| Compound | Symmetry | Case | Functional | Remark | Result | lab value |
|---|---|---|---|---|---|---|
| TaPb2ScO6 | Amm2 | under uniaxial strain of +0.5% in the [001] direction | PBEsol0 | - | calculated smallest valence-to-conduction band gap at the same k-point 4.536 eV | - |
| Ga2PAs | P3m1 | - | HSE03 | - | calculated bandgap 1.39 eV | Ga2PAs (alloy, F-43m): band gap = 2.0 eV (300 K) |
| AgO2 | P42/mnm | - | PBEsol | - | ρ 5.557 g/cm^3; mean nearest-neighbor separation 1.689 Å; a-axis lattice constant 4.576 Å; cell length c 3.993 Å; mean bond length between the Ag site and its 6 nearest neighbours 2.252 Å | - |
| LiHF2 | R-3m | - | PBE | - | E_f -2.32 eV per atom | formation enthalpy = -945.3 kJ/mol (298 K) |
| fcc Ni | - | - | PBEsol | - | elastic Debye temperature θ_D 523.2 K | Debye temperature = 450 K (fcc) |
| InGaN2 | P-6m2 | - | PBE | - | V/N 13.6 A^3/atom | - |
| tetragonal ZrOS | P4/nmm | - | GLLB-SC | - | hole eff. mass (directional harmonic avg.) 0.541 m_e | - |
| GaRe4Y2GeC2 | Amm2 | - | PBEsol | - | V/N 15.8 A^3/atom | - |
| Mo3TaN4 | P2/m | under uniaxial strain of +0.75% in the [001] direction | PET-OMAD-S (machine-learned potential) | - | strain energy E_s 0.903 meV per atom; longitudinal stress in uniaxial tension (+) or compression (−) 3.952 GPa | - |
| antiperovskite PdMn3N | - | - | PBEsol | not the ground state | V/N 11.5 A^3/atom | volume = 12.60 Å³/atom (diffraction) |
| Ga2InSb3 | P63mc | - | PBE | - | ρ 5.325 g/cm^3; mean nearest-neighbor separation 2.727 Å; a-axis lattice constant 4.484 Å; cell length c 22.20 Å; mean bond length between the Sb site and its 4 nearest neighbours 2.757 Å | - |
| TiFe3O6 | R3 | +2% biaxial strain in the (0001) plane, other dimensions held | PBE | - | net magnetic moment μ 0.40 μB per atom | - |
| hcp Fe | P63/mmc | (10-10) biaxial strain, ε = +1.5% | EAM (force field) | - | strain energy E_s -25.14 meV per atom; mean in-plane normal stress in the tension-positive convention -2.854 GPa | - |
| ordered Mo0.5W0.5SSe | P-6m2 | (0001) biaxial strain, ε = +1.5% | PBE+D3(BJ) | - | hole eff. mass (directional harmonic avg.) 0.700 m_e; strain energy E_s 6.314 meV per atom; mean in-plane normal stress in the tension-positive convention 3.694 GPa | - |
| inverse Heusler CoMn2Si | - | - | PBE | doubtful | average DOS within approximately ±0.2 eV of the Fermi level 0.755 states/eV per atom; average v_F 1.357 10⁵ m/s; spin polarization P close to the Fermi level 99.48 %; maximum spin magnetic moment on a single atom 2.616 Bohr magnetons | - |
| Ba2TiSnO6 | P4/mmm | - | PBE | - | electron effective mass 0.67 m_e | - |
| ordered Cd0.5Zn0.5Te | Pmc21 | - | Stillinger-Weber (force field) | without LO-TO splitting | highest-frequency Γ mode without LO–TO splitting 265 cm-1 | - |
| Fe2BiTiO6 | R3 | at 6 GPa | HSE06 | not the ground state | maximum spin magnetic moment on a single atom 3.950 Bohr magnetons | - |
| WAs | I41md | - | SCAN | doubtful: it includes the strain energy of another functional's geometry | E_f 0.23 eV per atom | - |
| SnKO3 | P4mm | applied [100]–[001] shear of +5.4% | WC | - | average DOS within approximately ±0.2 eV of the Fermi level 0.971 states/eV per atom | - |
| Ru2NbTi | P4/mmm | (001) biaxial strain, ε = +2% | revTPSS | - | average DOS within approximately ±0.2 eV of the Fermi level 0.866 states/eV per atom; average v_F 3.590 10⁵ m/s | - |
| zinc-blende SrO | F-43m | - | TPSS | - | E_f -2.62 eV per atom | SrO (NaCl type, Fm-3m): formation enthalpy = -592 kJ/mol (298 K) |
| SnZnN2 | R3m | - | PBE | - | E_f 0.16 eV per atom | - |
| ordered In0.5Ga0.5S | P-3m1 | (0001) biaxial strain, ε = +1.5% | PET-OMAD-S+D3(BJ) (machine-learned potential) | - | strain energy E_s 3.483 meV per atom; mean in-plane normal stress in the tension-positive convention 1.611 GPa | - |
| PtMn3N | R-3m | at 8 GPa | PBEsol | - | average DOS within approximately ±0.4 eV of the Fermi level 1.185 states/eV per atom; maximum spin magnetic moment on a single atom 1.398 Bohr magnetons | - |
| Al3Ir2Mn3 | P-6m2 | under uniaxial strain of -2% in the [0001] direction | PBE | - | a-axis lattice constant 4.260 Å; cell length c 7.647 Å; ρ 8.707 g/cm^3; mean nearest-neighbor separation 2.479 Å; shortest center-to-vertex distance in the Al coordination polyhedron 2.460 Å; d_max from Al to its first coordination shell 2.796 Å | - |
| NbCrSe4 | - | 2D slab | revPBE | - | average DOS within approximately ±0.2 eV of the Fermi level 0.242 states/eV per atom; spin polarization P close to the Fermi level 33.61 %; maximum spin magnetic moment on a single atom 2.869 Bohr magnetons | - |
| α-PbCsI3 | - | - | LDA | - | electron effective mass 0.12 m_e | - |
| NaH2OCl | Cmcm | at 1.5 GPa | r2SCAN | - | calculated bandgap 6.08 eV | - |
| delafossite AlAuO2 | R-3m | - | PBE | - | a-axis lattice constant 2.869 Å; cell length c 19.02 Å; ρ 9.406 g/cm^3; mean nearest-neighbor separation 2.128 Å; shortest center-to-vertex distance in the O coordination polyhedron 1.920 Å; d_max from O to its first coordination shell 1.920 Å | - |
| Ta5HfN6 | P-6m2 | - | PBEsol | - | average DOS within approximately ±0.4 eV of the Fermi level 0.201 states/eV per atom | - |
| Rh3La4 | I-43d | (110) biaxial strain, ε = +0.5% | r2SCAN | - | calculated bandgap 0.00 eV | - |